Calculated properties

1. SnS₂ [P2₁/c, no. 14], -3% (100) biaxial strain: HSE06+D3 lattice constant a 6.455 Å, lattice constant b 8.565 Å, lattice constant c 6.203 Å, density 3.605 g/cm³, mean distance to the nearest neighbour 2.389 Å, shortest distance from Sn to its first shell of neighbours 2.381 Å [lab value: unstrained SnS2 (P-3m1): density = 4.5 g/cm³ (288 to 298 K)]
2. FeAlSn [I4mm]: PBEsol density of states within about 0.2 eV of the Fermi level 0.211 states/eV per atom, mean Fermi velocity 5.522 10⁵ m/s, spin polarisation near the Fermi level 74.62 %, largest spin moment on one atom 1.172 μB, magnetocrystalline anisotropy (positive for an easy axis) 0.030 meV/atom, magnetocrystalline anisotropy per volume (positive for an easy axis) 0.316 MJ/m³
3. NaBiAg₂Cl₆ [R3, no. 146], at 6 gigapascals: HSE06 computed band gap 4.2 eV
4. Cu₄PtNi [Pm, no. 6]: r²SCAN mean distance from the Cu site to its 12 nearest neighbours 2.571 Å
5. In₃Ga₃AsN₅ [Pm, no. 6]: PET-MAD-S 1.6 (machine-learned potential) volume 16 Å³/atom
6. Co₈P₈Te₅Se₃ [P1, no. 1], -3% (001) biaxial strain, out-of-plane dimension fixed: evGW0@r2SCAN computed band gap 1.2 eV
7. La₃BiSe₂ [P3̄m1, no. 164], at 0.5 gigapascals: PBEsol density of states within about 0.2 eV of the Fermi level 0.479 states/eV per atom
8. O [P4₂/mnm, no. 136]: r2SCAN+D3(BJ) (remark: doubtful) volume 18 Å³/atom
9. Ag₁₀AlCd [C2/m, no. 12]: PBEsol density of states within about 0.4 eV of the Fermi level 0.278 states/eV per atom
10. Bi₂WO₆ [Aea2, no. 41], +2% (100) biaxial strain, out-of-plane dimension fixed: DD-RSH-CAM computed band gap 4.4 eV
11. A15 V₃Pt, -3% axial strain in the [111] direction: HSE06 computed band gap 0.0 eV [lab value: unstrained V3Pt (Pm-3n): band gap = 0 eV (a metal, no gap)]
12. Ta3Cu2Al4 [C2/m]: r²SCAN density 9.470 g/cm³, mean distance to the nearest neighbour 2.530 Å, lattice constant a 9.376 Å, lattice constant b 4.239 Å, lattice constant c 7.917 Å, β of the conventional cell 119.9 °
13. V₂Ir₃Cd [P4/mmm, no. 123]: PET-OMAD-S (machine-learned potential) (remark: without LO-TO splitting) highest zone-center phonon 292 cm-1
14. Fe4Co2PdNi [P4mm]: PBEsol volume 12 Å³/atom
15. V₅MnSi₂ [P4̄m2, no. 115], +0.75% axial strain in the [001] direction: PET-MAD-S 1.6 (machine-learned potential) volume 12 Å³/atom
16. NbW₂Mo₃Co₇ [R3m, no. 160], -3.6% (0001) biaxial strain: r²SCAN density of states within about 0.4 eV of the Fermi level 1.060 states/eV per atom, spin polarisation near the Fermi level -22.64 %, largest spin moment on one atom 1.636 μB, energy relative to the unstrained cell 48.50 meV/atom, mean in-plane stress, positive in tension -13.95 GPa